Calculated properties

Within PBE, cubic RuSrO₃ is found to have a volume of 12.6 Å³/atom. In the lab, RuSrO3 (Pnma) shows a volume of 12.08 Å³/atom (diffraction). rhombohedral Al₂PAs [R3m] (under biaxial strain of +1.2% in the (0001) plane) was studied in r2SCAN+D3(BJ), where its theoretical band gap equals 1.79 eV. Within PBE, trigonal ZnCu₂SiO₄ [P3̄m1] is found to have a density of 5.302 g/cm³, a mean distance to the nearest neighbour of 1.874 Å, a lattice constant a of 2.953 Å, a lattice constant c of 11.80 Å and a mean distance from the Si site to its 6 nearest neighbours of 1.923 Å. orthorhombic SnC₂O₆ [C222] (at a pressure of 2.5 GPa) was studied in HSE06@PBE, where its theoretical smallest direct gap equals 3.740 eV. Within MACE-MPA-0 (machine-learned potential), monoclinic Ta₂ScYO₈ [P2] is found to have a bulk modulus of 145 GPa. Within PBEsol, cubic Hg₃P₂ [Pn3̄m] is found to have a formation energy of 0.42 eV/atom. Within PBE, a 2D sheet of Ge₂SSe (remark: without LO-TO splitting) is found to have a highest zone-center phonon of 302 cm-1. Within PBE, PdCo3GeSi3 [R3] (+2% biaxial strain in the (0001) plane) is found to have a density of states within about 0.2 eV of the Fermi level of 0.444 states/eV per atom, an energy relative to the unstrained cell of 8.329 meV/atom and a mean in-plane stress, positive in tension of 5.293 GPa. PtTe2 [P-3m1] was studied in PBE+D3(BJ), where its formation energy equals -0.40 eV/atom. As measured, it has a formation enthalpy of -14 kcal/mol (298 K). BaSrCaMgGe2O8 [P3m1] (on the lattice of BaSrCaMgSi2O8) was studied in PBE, where its theoretical smallest direct gap equals 3.860 eV. Within PBE+D3(BJ), tetragonal WVN₂Se₂ [P4/mmm] (remark: doubtful: the average over energy may be far from the value at the Fermi level itself, and can even change the other way) is found to have a density of states within about 0.2 eV of the Fermi level of 0.636 states/eV per atom and a spin polarisation near the Fermi level of 21.83 %. Within PBE+D3(BJ), orthorhombic Na₂O [Pnma] (+3% axial strain in the [100] direction) is found to have an electron effective mass of 0.29 m_e. Within PET-OMat-S (machine-learned potential), trigonal PdCo [P3m1] (-2.4% axial strain in the [0001] direction) is found to have an energy relative to the unstrained cell of 5.945 meV/atom and a uniaxial stress, positive in tension of -5.958 GPa. tetragonal GeSi₅ [I4̄m2] (at a pressure of 2 GPa) was studied in GW (G0W0@PBE), where its theoretical smallest direct gap equals 1.075 eV. Within PBEsol, monoclinic Ni₄SiGe₃ [Pm] (-1% axial strain in the [010] direction) is found to have a volume of 12.8 Å³/atom. Within r2SCAN, monoclinic Cu₂Ir₂MoW₃ [Pm] (under biaxial strain of +3% in the (010) plane) is found to have a longest distance from Cu to its first shell of neighbours of 2.941 Å and a strain normal to the (010) plane of -2.140 %. tetragonal NbP [I4₁md] (at a pressure of 7.5 GPa) was studied in MACE-MPA-0 (machine-learned potential), where its volume equals 15.1 Å³/atom. orthorhombic Sn₂Cu₂AuPd [Cmcm] was studied in PET-OMAD-S (machine-learned potential), where its shear modulus (Hill average) equals 26.01 GPa, its Young's modulus (Hill average) equals 72.50 GPa, its highest zone-centre vibration of the computed cell equals 215.8 cm⁻¹ and its energy relative to the I4mm order equals 2.509 meV/atom. A 2D sheet of PtVSe₄ was studied in PBEsol, where its magnetic moment equals 0.19 μB/atom. CuS [P63mc] was studied in r2SCAN, where its volume equals 17.2 Å³/atom. Experiment gives CuS (P63/mmc) a volume of 16.82 Å³/atom (55 K, diffraction). Within PBE, orthorhombic WO₃ [Pbca] is found to have a volume of 14.3 Å³/atom. Measurements on WO3 (P21/c) find a volume of 13.22 Å³/atom (diffraction). Within r2SCAN, orthorhombic AlRhAgPt [Pmmm] is found to have a density of 12.09 g/cm³, a mean distance to the nearest neighbour of 2.708 Å and a mean distance from the Rh site to its 12 nearest neighbours of 2.769 Å. rhombohedral HgRh₂Cd₄Si [R3m] was studied in LDA, where its volume equals 18.6 Å³/atom. Within PBEsol, rhombohedral In₂Ni₃PBr [R3m] (under biaxial strain of -2% in the (0001) plane) is found to have a density of states within about 0.2 eV of the Fermi level of 0.467 states/eV per atom, an energy relative to the unstrained cell of 6.857 meV/atom and a mean in-plane stress, positive in tension of -3.339 GPa.